First-principles data

When trigonal AlYO3 (space group P3m1, trigonal) (-2% equibiaxial strain in (0001)) is calculated with DFT-r2SCAN, the lattice strain perpendicular to the (0001) planes is 2.700 %.
When monoclinic Zn2Cd3Se3STe (space group Cm, monoclinic) (under uniaxial strain of +2% in the [010] direction) is calculated with HSE12s, the calculated minimum direct energy gap is 1.498 eV, the strain-induced change in total energy is 1.856 meV atom⁻¹ and the uniaxial stress (+ tensile, − compressive) is 1.099 GPa.
We ran DFT-r2SCAN on Cs4Ba3SrAs2Sb2 (space group Fmm2) and found that its highest phonon frequency at q = 0 for the cell used in the calculation is 131.8 cm^-1 and its enthalpy of mixing ΔH_mix from the P4mm end members Cs2Sr2AsSb and Cs2Ba2AsSb is 3.059 meV atom⁻¹.
When trigonal Ga3InP3Sb (space group P3m1, trigonal) (P = 1 GPa) is calculated with DFT-r2SCAN, the change in cell volume is -1.381 %.
We ran DFT-r2SCAN on tetragonal GaNi2Hf2Sb (space group I-42d, tetragonal) and found that its hole effective mass m_h* harmonically averaged over directions is 0.538 m0 and its highest phonon frequency at q = 0 for the cell used in the calculation is 251.9 cm^-1.
We ran r2SCAN+D3(BJ)-ATM on CaTa2O6 (space group C2/m) and found that its volume is 14 Å3/atom. In experiments on CaTa2O6 (Pnma), the volume is 12.41 Å³/atom (diffraction).
We ran PET-OMAD-S+D3(BJ) (machine-learned potential) on trigonal Cd3BeSeTe3 (space group P3m1, trigonal) and found that its enthalpy of formation is -0.3 eV/atom.
We ran PET-OMAD-S+D3(BJ) (machine-learned potential) on rhombohedral CaSrNBr (space group R-3m, rhombohedral) (constrained to the SrCaNI lattice) and found that its lowest ω_opt(Γ) (< 0 if imaginary) is 42.63 cm^-1.
We ran PBEsol+U on cubic TiZn6O8 (space group Fm-3m, cubic) and found that its volume is 10 Å3/atom.
When monoclinic BiGa3Se4Te2 (space group Cm, monoclinic) is calculated with optB88-vdW (remark: doubtful: it includes the strain energy of another functional's geometry), the enthalpy of formation is -0.4 eV/atom.
We ran DFT (LDA) on CaO (under uniaxial strain of -1.5% in the [110] direction) and found that its volume is 13 Å3/atom. Experimentally, unstrained CaO (Fm-3m) has a volume of 13.95 Å³/atom (298 K, diffraction).
When CdAgRhH6 (space group F-43m) is calculated with DFT-r2SCAN, the lowest ω_opt(Γ) (< 0 if imaginary) is -413.7 cm^-1, the ⟨ε_∞⟩ is 6.054, the long-wavelength refractive index n_∞ averaged over polarisation directions is 2.461 and the signed birefringence (n_ε − n_ω) is 0.000.
When tetragonal Al5GaP6 (space group P-4m2, tetragonal) (P = 1 GPa) is calculated with DFT-r2SCAN, the calculated minimum direct energy gap is 1.879 eV.
We ran DFT-r2SCAN on orthorhombic Pt2Mo (space group Immm, orthorhombic) (remark: without LO-TO splitting) and found that its highest Γ-point phonon frequency is 181 cm^-1.
When cubic SnRh6Sb (space group Fm-3m, cubic) is calculated with mBEEF, the density of states within about 0.2 eV of the Fermi energy is 0.678 states/eV per atom.
We ran HSE03 on tetragonal Ga2ZnGeN4 (space group I-42m, tetragonal) and found that its calculated minimum direct energy gap is 2.762 eV. When Ga2ZnGeN4 (alloy, P63mc) is measured, the band gap is 3.02 eV.
We ran PET-MAD-S 1.6 (machine-learned potential) on tetragonal Cd2NaRbP2 (space group P4mm, tetragonal) and found that its lowest ω_opt(Γ) (< 0 if imaginary) is 71.18 cm^-1.
When hexagonal In3PtIr2Mg3 (space group P-62m, hexagonal) is calculated with DFT (LDA), the enthalpy of formation is -0.4 eV/atom.
We ran DFT-r2SCAN on trigonal ordered Ge0.75Sn0.25 (space group P-3m1, trigonal) and found that its volume is 26 Å3/atom.
We ran MACE-MPA-0 (machine-learned potential) on monoclinic Hg2Cd2Mg2TeS5 (space group C2, monoclinic) and found that its lowest ω_opt(Γ) (< 0 if imaginary) is 12.86 cm^-1.
When Mn2As5P3 (space group P1) is calculated with DFT-r2SCAN, the highest phonon frequency at q = 0 for the cell used in the calculation is 416.3 cm^-1 and the enthalpy of mixing ΔH_mix from the P-1 end members MnP4 and MnAs4 is 48.22 meV atom⁻¹.
We ran DFT-r2SCAN on trigonal PtAgNaF6 (space group P312, trigonal) (remark: doubtful) and found that its hole effective mass m_h* harmonically averaged over directions is 7.769 m0.
We ran vdW-DF-C09 on tetragonal AuSbSn (space group P4/nmm, tetragonal) and found that its volume is 25 Å3/atom.
We ran DFT-r2SCAN on hexagonal Zn3V (space group P6_3/mmc, hexagonal) and found that its volume is 14 Å3/atom. In the lab, Zn3V (Pm-3m) shows a volume of 14.24 Å³/atom (diffraction).
When tetragonal Ta4Zr4Se3S (space group I4mm, tetragonal) is calculated with r2SCAN+D3(BJ), the volume is 19 Å3/atom.
We ran PBEsol+U on tetragonal ordered Cd0.25Zn0.75Te (space group P-4m2, tetragonal) and found that its calculated E_g is 1.2 eV.
When rhombohedral Zr2NaPTe2 (space group R-3m, rhombohedral) is calculated with MACE-MPA-0 (machine-learned potential), the enthalpy of formation is -1.2 eV/atom.
When cubic RuTiWV (space group F-43m, cubic) is calculated with DFT (LDA), the lowest ω_opt(Γ) (< 0 if imaginary) is 202.3 cm^-1.
When rhombohedral NiB4 (space group R-3m, rhombohedral) ((0001) in-plane biaxial strain of +2%, no out-of-plane cell relaxation) is calculated with DFT-PBEsol, the lowest ω_opt(Γ) (< 0 if imaginary) is 272.9 cm^-1.
We ran DFT-r2SCAN on tetragonal Ca2Li2AsP (space group P-4m2, tetragonal) and found that its ⟨ε_∞⟩ is 5.752, its long-wavelength refractive index n_∞ averaged over polarisation directions is 2.398 and its signed birefringence (n_ε − n_ω) is 0.002.
When TiWCAs (space group P-6m2) is calculated with r2SCAN-L, the density of states within about 0.2 eV of the Fermi energy is 0.421 states/eV per atom.
When LuOs2Al2B (space group P4/mmm) is calculated with rev-vdW-DF2+U, the density of states within about 0.2 eV of the Fermi energy is 0.353 states/eV per atom.